DFT results

- wurtzite GaN, -1.5% [0001] uniaxial strain, lateral dimensions fixed: r2SCAN calculated band gap 2.41 eV [lab value: unstrained GaN (hexagonal, P63mc): band gap 3.4 eV]
- Hf3Co2Si3 (space group Cmcm), +2% equibiaxial strain in (001): PBE calculated band gap 0.00 eV
- Tc2Al (space group I4/mmm): PET-OMat-S (machine-learned potential) volume 14.1 Å³ per atom
- monoclinic HfO2 (space group P2_1/c): LDA (VWN) hole mass (harmonic mean over directions) 2.412 m_e
- W4Mo3 (space group Fmmm), +0.5% equibiaxial strain in (001): LAK volume 16.5 Å³ per atom
- YPt2Sb2 (space group I4/mmm): PBE (remark: doubtful) density 10.33 g/cm³
- Rb2PbSnCl6 (space group P4/mmm): PET-OMat-S+D3(BJ) (machine-learned potential) volume 35.0 Å³ per atom
- Ge2SSe (space group Pmm2), lattice fixed to that of Sn2SSe: vdW-DF-C09 calculated band gap 0.58 eV [lab value: unstrained Ge2SSe (alloy, Pnma): band gap 1.38 eV (polarised absorption and photoreflectance)]
- CrMnSe2 (space group P-3m1), at 5 GPa: MACE-MPA-0 (machine-learned potential) (remark: not the ground state) volume 18.0 Å³ per atom
- Ga2InSbAs2 (space group P3m1): r2SCAN density 5.440 g/cm³, mean distance to the nearest neighbour 2.548 Å, lattice constant a 4.214 Å, lattice constant c 10.44 Å, mean distance from the In site to its 4 nearest neighbours 2.703 Å
- V3Sb7 (space group Im-3m), lattice fixed to that of Mo3Sb7: r2SCAN calculated band gap 0.00 eV
- Pt9Al2Ge (space group P-3m1): WC (remark: doubtful: it includes the strain energy of another functional's geometry) formation energy -0.57 eV per atom
- LuYCo4 (space group F-43m), uniaxial [110] strain of +1%: PET-OMat-S (machine-learned potential) volume 15.0 Å³ per atom
- SrHfO3 (space group Amm2), 10 GPa: r2SCAN (remark: doubtful: it includes the strain energy of another functional's geometry) enthalpy relative to the R3m structure -0.24 meV/atom
- K2TaNbO6 (space group P4/mmm): PBE calculated band gap 1.67 eV [lab value: KTa0.5Nb0.5O3 (alloy): band gap 3.6 eV]
- FeCo3PtNi3 (space group P-4m2), uniaxial [001] strain of +0.8%: PBEsol volume 11.2 Å³ per atom
- CuRu (space group Pm-3m): PBEsol calculated band gap 0.00 eV
- Cu2H2OS (space group Pm), +1.6% equibiaxial strain in (001): optB88-vdW (remark: doubtful: it relaxed to a cell whose proportions differ from the given one's by over 8%) energy relative to the unstrained cell 0.901 meV/atom, mean in-plane stress, positive in tension 0.845 GPa
- Sn2SSe (space group P4/mmm), uniaxial [100] strain of +1.6%: SevenNet-0 (machine-learned potential) energy relative to the unstrained cell 0.749 meV/atom, uniaxial stress, positive in tension 0.577 GPa
- L21 MnNi2Si: PW91 calculated band gap 0.00 eV
- Mn2HgSeTe2 (space group P3m1): PBEsol (remark: not the ground state) density 6.030 g/cm³, mean distance to the nearest neighbour 2.642 Å, lattice constant a 4.382 Å, lattice constant c 10.68 Å, mean distance from the Mn site to its 4 nearest neighbours 2.655 Å
- Si6GeC5 (space group P31m), uniaxial [11-20] strain of -3%: r2SCAN mean transverse strain 0.448 %
- MnFe2Ni9 (space group Cmmm), -1% biaxial strain in the (001) plane: PET-OMat-S (machine-learned potential) energy relative to the unstrained cell 1.694 meV/atom, mean in-plane stress, positive in tension -2.502 GPa
- W2TiVO8 (space group Immm), +1.2% equibiaxial strain in (001): PBE (remark: not the ground state) longest distance from V to its first shell of neighbours 2.051 Å, strain normal to the (001) plane -0.416 %
- NiMn2Se4 (space group Fd-3m), uniaxial [001] strain of -0.75%: PBE (remark: doubtful) density 5.940 g/cm³, mean distance to the nearest neighbour 2.372 Å, shortest distance from Mn to its first shell of neighbours 2.510 Å, longest distance from Mn to its first shell of neighbours 2.518 Å, mean transverse strain 0.196 %
- NiHgF3 (space group Pm-3m), AFM stacking of FM (001) layers: LDA density of states within about 0.4 eV of the Fermi level 0.592 states/eV per atom, largest spin moment on one atom 1.503 μB, energy relative to the ferromagnetic start -108.8 meV per Ni atom
- InGaSe2 (space group P-6m2), under biaxial strain of +1.6% in the (0001) plane, other dimensions fixed: r2SCAN+D3(BJ) mean distance to the nearest neighbour 2.553 Å, shortest distance from Ga to its first shell of neighbours 2.439 Å, longest distance from Ga to its first shell of neighbours 2.516 Å
- Ge4SSe2Te (space group Pm), +2% biaxial strain in the (001) plane: HSE06@PBE calculated band gap 1.27 eV
- In2PSb (space group Cm): r2SCAN calculated band gap 0.00 eV
- CrPCl, freestanding sheet, +3% in-plane uniaxial strain perpendicular to the shortest lattice vector: HSEsol calculated band gap 1.64 eV
- KCdSb (space group P4/nmm), +1% equibiaxial strain in (001): PBEsol energy relative to the unstrained cell 0.830 meV/atom, mean in-plane stress, positive in tension 0.511 GPa
- InGaS2 (space group P-6m2): PBE+D4 volume 23.5 Å³ per atom